DFT results

Task: estimate the DFT-r2SCAN result for Cr8Ni3Al in C2/m.
Answer: V/N 12.3 A^3/atom

Task: estimate the r2SCAN+rVV10 result for RuMo2Te4 in P-1, No. 2.
Answer: V/N 25.2 A^3/atom

Task: estimate the DFT-r2SCAN result for SrPtHg3Te in Cmcm, No. 63.
Answer: V/N 27.4 A^3/atom

Task: estimate the DFT-r2SCAN result for SrIrO4 in Pbcn, No. 60.
Answer: V/N 15.1 A^3/atom

Q: What does DFT-r2SCAN give for higher manganese silicide Mn4Si7?
A: The V/N is 11.7 A^3/atom.
Measurements on it find a volume of 12.12 Å³/atom (diffraction).

Task: estimate the r2SCAN+rVV10 result for NaGaSnP2 in R3m.
Answer: V/N 23.3 A^3/atom

Task: estimate the DFT-r2SCAN result for Cs2Au3Si4O8 in P6/mmm.
Answer: V/N 20.6 A^3/atom

Task: estimate the r2SCAN+rVV10 result for Cu2ThTe3 in Cmcm, No. 63.
Answer: V/N 25.8 A^3/atom

Task: estimate the DFT-HSE06 result for Tl2SrO2 in R-3m, No. 166.
Answer: V/N 23.6 A^3/atom

Task: estimate the r2SCAN+rVV10 result for MoAlB MAB phase.
Answer: V/N 11.5 A^3/atom
Experiment gives MoAlB (Cmcm) a volume of 11.61 Å³/atom (diffraction).

Task: estimate the r2SCAN+rVV10 result for LiSnN in P63mc.
Answer: V/N 15.0 A^3/atom

Q: What does DFT-r2SCAN give for KCuU2V2O12 in P21/c?
A: The V/N is 18.2 A^3/atom.

Q: What does r2SCAN+rVV10 give for La3Ni2B2N3 in I4/mmm, No. 139?
A: The V/N is 14.0 A^3/atom.
In the lab, it shows a volume of 14.30 Å³/atom (diffraction).

Task: estimate the r2SCAN+rVV10 result for ordered LiCaSb0.75As0.25 in Pm, No. 6.
Answer: V/N 23.3 A^3/atom

Task: estimate the DFT-r2SCAN result for Be3B7N7Te3 in P1.
Answer: V/N 13.9 A^3/atom

Q: What does r2SCAN+U give for NiSeO3 in Pnma, No. 62?
A: The V/N is 11.0 A^3/atom.

Task: estimate the DFT-PBEsol result for Na2B4N5H in Pnma, No. 62.
Answer: V/N 11.1 A^3/atom

Task: estimate the DFT-r2SCAN result for ordered CuGa0.5Al0.5O2 in P-3m1, No. 164.
Answer: V/N 10.4 A^3/atom

Q: What does DFT-r2SCAN give for Ti2Au2C in R-3m, No. 166?
A: The V/N is 14.7 A^3/atom.

Task: estimate the DFT-r2SCAN result for NaGdAg6V8O8F32 in P1, No. 1.
Answer: V/N 12.9 A^3/atom

Q: What does DFT-HSE06 give for RbSc3Ta2W2O16 in C2/m, No. 12?
A: The V/N is 16.0 A^3/atom.

Task: estimate the DFT-r2SCAN result for CsV4O8 in Cm, No. 8.
Answer: V/N 15.9 A^3/atom

Task: estimate the r2SCAN+rVV10 result for ZnBe3Te4 in P-43m.
Answer: V/N 23.8 A^3/atom

Task: estimate the DFT-r2SCAN result for LiPt2Ga in P4/mmm.
Answer: V/N 13.7 A^3/atom